Computed values

## trigonal silver aluminum sulfide (AgAlS2) (space group P3m1), uniaxially strained by +2% along [1-100], zero transverse strain
DFT (PBEsol) results
ε(0): 22.6

## hexagonal Fe3Sn, +1% equibiaxial strain in (0001)
DFT (PBE) results
electronic DOS in a window of about ±0.2 eV centered on the Fermi energy: 0.605 states/eV per atom
near-E_F spin polarization: -2.59 %
maximum local spin moment: 2.372 μB
strain energy: 1.332 meV per atom
average in-plane stress (σ_xx + σ_yy)/2 (tensile > 0): 1.654 GPa
lab value: unstrained Fe3Sn (P63/mmc): ordered moment = 2.2 μB (for Fe, saturation magnetisation)

## zirconium diselenide (ZrSe2), free-standing 2D crystal
DFT (r2SCAN) results
ionization potential: 5.85 eV

## tetragonal W3MoO12 (space group P4), -3% biaxial strain in (001), no Poisson relaxation
DFT (PBE) results
mean nearest-neighbour distance: 1.816 Å
maximum distance from W to its first-shell neighbors: 1.899 Å

## tetragonal PbAl2ZrO6 (space group I-42m)
DFT (PBEsol) results
volume: 10.3 Å^3/atom

## rhombohedral Li4CoCuIn2 (space group R3m), +0.75% equibiaxial strain in (11-20)
DFT (PBEsol) results
strain perpendicular to the (11-20) plane: -0.459 %

## orthorhombic HfZr3O8 (space group Pmmm), at p = 6 GPa
optB86b-vdW results
remark: doubtful
harmonic mean of the directional hole effective masses: 0.719 m0

## WReS2Te2 (space group P-6m2)
PBE+D3(BJ) results
enthalpy of formation: -0.19 eV per atom

## tetragonal Ca3ZnO4 (space group P4/mmm)
SevenNet-l3i5 (machine-learned potential) results
remark: without LO-TO splitting
maximum zone-center phonon frequency (no LO-TO splitting): 562 cm⁻¹

## tetragonal TiFeCoCu (space group P4mm)
WC results
remark: doubtful: it includes the strain energy of another functional's geometry
enthalpy of formation: -0.07 eV per atom

## tetragonal ZrLi (space group P4/nmm)
rev-vdW-DF2 results
remark: doubtful: it includes the strain energy of another functional's geometry
enthalpy of formation: 0.10 eV per atom

## BaPbSn2O6 (space group P4/mmm), -2% uniaxial strain along [110]
DFT (PBE) results
unit-cell parameter a: 4.129 Å
unit-cell parameter c: 8.350 Å
density: 7.911 g/cm^3
mean nearest-neighbour distance: 2.232 Å
minimum first-shell distance around Sn: 2.064 Å
maximum distance from Sn to its first-shell neighbors: 2.111 Å

## orthorhombic PdS2 (space group Pbca), -1% biaxial strain in the (001) plane
rev-vdW-DF2 results
electronic DOS in a window of about ±0.4 eV centered on the Fermi energy: 0.122 states/eV per atom
strain energy: 1.427 meV per atom
average in-plane stress (σ_xx + σ_yy)/2 (tensile > 0): -1.502 GPa

## trigonal In2GaAlO4 (space group P-3m1)
DFT (LDA) results
volume: 11.9 Å^3/atom

## cubic copper(I) sulfide (Cu2S) (space group Pn-3m), -1.5% equibiaxial strain in (001)
DFT (r2SCAN) results
volume: 19.6 Å^3/atom
lab value: unstrained Cu2S (P43212): volume = 15.02 Å³/atom (diffraction)

## zinc-blende ZnSe (space group F-43m), -1.5% biaxial strain in the (001) plane
DFT (PBE) results
remark: doubtful
ε(0): 10.6
lab value: ZnSe (sphalerite, F-43m): static permittivity = 9.12 (single crystal, clamped (constant strain))

## cubic RuCo (space group Pm-3m)
DFT (PBEsol) results
net spin moment: 0.78 μB/atom

## cubic Fe3Sb (space group Pm-3m)
PET-OMat-S (machine-learned potential) results
Hill shear modulus: 51.83 GPa
Young's modulus (Voigt–Reuss–Hill average): 131.6 GPa
C11: 143.7 GPa
C12: 70.93 GPa
C44: 65.69 GPa
Poisson's ratio ν_H in the Hill approximation: 0.270

## TaPtSe2Te2 (space group P3m1)
rev-vdW-DF2 results
volume: 24.9 Å^3/atom

## As2SeTe2, free-standing 2D crystal
DFT (PBEsol) results
ionization potential: 4.90 eV

## cubic TiMo (space group Pm-3m)
DFT (r2SCAN) results
enthalpy of formation: -0.01 eV per atom

## GeSb2Se2Te2, free-standing 2D crystal, +0.75% uniaxial strain along the shortest lattice vector
rVV10 results
mean nearest-neighbour distance: 2.904 Å
thickness between the outermost atoms: 10.99 Å
minimum first-shell distance around Se: 2.693 Å
maximum distance from Se to its first-shell neighbors: 2.869 Å
in-plane lateral strain: -0.219 %

## cubic MnAu (space group Pm-3m)
DFT (LDA) results
remark: not the ground state
density: 13.89 g/cm^3
mean nearest-neighbour distance: 2.694 Å
unit-cell parameter a: 3.111 Å
average Au-site bond length (8 nearest neighbors): 2.694 Å
lab value: a = 3.255 Å (β, CsCl type)

## Li4CaN2 (space group I41/amd), +1.2% biaxial strain in the (001) plane
PBE+D3(BJ) results
strain energy: 1.734 meV per atom
average in-plane stress (σ_xx + σ_yy)/2 (tensile > 0): 1.776 GPa

## monoclinic scandium tantalate (ScTaO4) (space group C2/c)
DFT (PBE) results
enthalpy of formation: -3.12 eV per atom

## monoclinic Li5FeSi2O8 (space group C2)
PBE+U results
volume: 10.8 Å^3/atom

## hexagonal TaMoTe4 (space group P-6m2)
LDA+SOC results
electronic DOS in a window of about ±0.2 eV centered on the Fermi energy: 0.493 states/eV per atom

## orthorhombic LaCo2Bi2O7 (space group Cmc21)
DFT (r2SCAN) results
maximum local spin moment: 2.840 μB

## monoclinic YAlTaNbO8 (space group P2), uniaxially strained by +2% along [010], zero transverse strain
PBE0@PBE results
calculated direct band gap: 6.189 eV

## Ag (space group C2/m), +1.2% biaxial strain in the (001) plane
CHGNet 0.3.0 (machine-learned potential) results
strain energy: 0.914 meV per atom
average in-plane stress (σ_xx + σ_yy)/2 (tensile > 0): 0.646 GPa

## monoclinic Th2N2BrCl (space group P21/m), -3% equibiaxial strain in (001)
DFT (PBEsol) results
calculated direct band gap: 2.267 eV

## monoclinic GaAl3S6 (space group Cm)
DFT (r2SCAN) results
enthalpy of formation: -1.12 eV per atom